{"compound": "RbAcS2", "space_group": "R-3m", "method": "r²SCAN+rVV10", "volume [Å³ per atom]": 32}
{"compound": "Yb-Ga compound YbGa₂", "space_group": "Fd3̄m, #227", "method": "r2SCAN meta-GGA", "volume [Å³ per atom]": 19, "measured": "YbGa2 (P63/mmc): volume = 20.60 Å³/atom (293 K, diffraction)"}
{"compound": "CsMo₃Te₃ (cesium molybdenum telluride)", "space_group": "P6₃/m, #176", "method": "r²SCAN+rVV10", "volume [Å³ per atom]": 29}
{"compound": "spinel ZnAl₂S₄", "method": "HSE06 hybrid DFT", "volume [Å³ per atom]": 18, "measured": "volume = 17.88 Å³/atom (diffraction)"}
{"compound": "CuScTe₂ (copper scandium telluride)", "space_group": "P3m1, #156", "method": "r²SCAN+rVV10", "volume [Å³ per atom]": 26}
{"compound": "Pd₄CuInGe (palladium copper indium germanide)", "space_group": "P4/mmm, #123", "method": "r2SCAN meta-GGA", "volume [Å³ per atom]": 16}
{"compound": "Rb₃TeF", "space_group": "Pm3̄m, #221", "method": "r2SCAN meta-GGA", "volume [Å³ per atom]": 34}
{"compound": "Sn₂TeI₂", "space_group": "R3̄m, #166", "method": "rev-vdW-DF2", "volume [Å³ per atom]": 37}
{"compound": "K₃PtH₆ (potassium platinum hydride)", "space_group": "Fm3̄m, #225", "method": "r2SCAN meta-GGA", "volume [Å³ per atom]": 16}
{"compound": "Li-Nb-Ni-Bi compound LiNbNi₂Bi₂", "space_group": "I4̄2d, #122", "method": "r²SCAN+rVV10", "volume [Å³ per atom]": 18}
{"compound": "RbRhAs (rubidium rhodium arsenide)", "space_group": "P4/nmm, #129", "method": "r²SCAN+rVV10", "volume [Å³ per atom]": 30}
{"compound": "HgPtO₂ (mercury platinum oxide)", "space_group": "C2/m, #12", "method": "optB86b-vdW", "volume [Å³ per atom]": 15}
{"compound": "Sc₃Ir₃SnP₂ (scandium iridium tin phosphide)", "space_group": "P6̄2m, #189", "method": "r2SCAN meta-GGA", "volume [Å³ per atom]": 16}
{"compound": "defect pyrochlore NaTaO₃", "method": "r2SCAN meta-GGA", "volume [Å³ per atom]": 14, "measured": "NaTaO3 (Pnma): volume = 11.74 Å³/atom (diffraction)"}
{"compound": "CeGeO₄", "space_group": "I4₁/amd, #141", "method": "r²SCAN+rVV10", "volume [Å³ per atom]": 13}
{"compound": "La-Al compound La₂Al", "space_group": "I4/mcm, #140", "method": "DFT (PBE)", "volume [Å³ per atom]": 30}